Formula & Symmetry & Case & Method & Remark & Result & observed \\
\hline
TiAlO3 & R3c & - & SevenNet-l3i5 (machine-learned potential) & - & cell volume per atom 9.7 Å3/atom & - \\
La2AsF2Cl & P4mm & - & r2SCAN & doubtful & hole effective mass (harmonic mean over directions) 0.401 m_0 & - \\
CuAuTe2 & R-3m & - & PBEsol & - & ΔH_f 0.00 eV per atom & - \\
kesterite Cu2ZnSnS4 & - & under uniaxial strain of +0.8% in the [001] direction & PBE & - & cell volume per atom 20.5 Å3/atom & unstrained Cu2ZnSnS4 (I-4): volume 20.02 Å³/atom (293 K, diffraction) \\
ordered Sc0.5In0.5N & P4/mmm & under uniaxial strain of +0.75% in the [001] direction & PBEsol & - & lattice parameter along the a axis 3.207 Å; unit-cell edge length c 4.635 Å; calculated density 6.541 g/cm^3; mean NN distance 2.268 Å; shortest In–X distance (X in the first shell) 2.268 Å; maximum distance from In to its first-shell neighbors 2.317 Å & - \\
MoSi2-type Au2Al & - & under uniaxial strain of -3% in the [001] direction & PBEsol & - & average transverse strain 1.579 % & - \\
CuZn7O8 & Amm2 & - & PBEsol & - & maximum local spin moment 0.548 μ_B & - \\
BaFe2ZrO6 & P4/mmm & - & r2SCAN & - & near-Fermi-level density of states (DOS, window half-width ≈ 0.2 eV) 0.450 states/eV per atom; spin polarisation near the Fermi level -61.12 %; maximum local spin moment 3.535 μ_B & - \\
ordered CdSe0.25Te0.75 & R3m & +3% (10-10) biaxial strain, out-of-plane dimension fixed & PBEsol & - & strain energy E_s 15.74 meV per atom; mean in-plane normal stress in the tension-positive convention 2.586 GPa & - \\
LiS & P63/mmc & - & SevenNet-l3i5 (machine-learned potential) & - & cell volume per atom 16.4 Å3/atom & - \\
ordered Mg0.5Cd0.25Zn0.25O & P4mm & under uniaxial strain of +0.8% in the [110] direction & PBEsol & - & computed VBM–CBM gap 0.64 eV & - \\
GeHg2SnO5 & P3m1 & under an applied pressure of 1.5 GPa & WC & - & near-Fermi-level density of states (DOS, window half-width ≈ 0.2 eV) 0.155 states/eV per atom & - \\
Ta3NbC4 & Cmmm & -3% uniaxial strain along [001] & PBE & - & maximum distance from Nb to its first-shell neighbors 2.256 Å; average transverse strain 0.728 % & - \\
CdCl2 & R-3m & - & PBE+D3(BJ) & - & static dielectric constant 7.0 & - \\
GeBi2Te4 & - & atomically thin sheet & PBE0@PBE & - & computed minimum vertical band gap 1.506 eV & - \\
ordered PtNiGe0.5Si1.5 & Pm & under uniaxial strain of +1.2% in the [001] direction & PBE & - & lattice parameter along the a axis 5.452 Å; b 3.477 Å; unit-cell edge length c 5.989 Å; calculated density 9.717 g/cm^3; mean NN distance 2.373 Å; shortest Ni–X distance (X in the first shell) 2.315 Å & - \\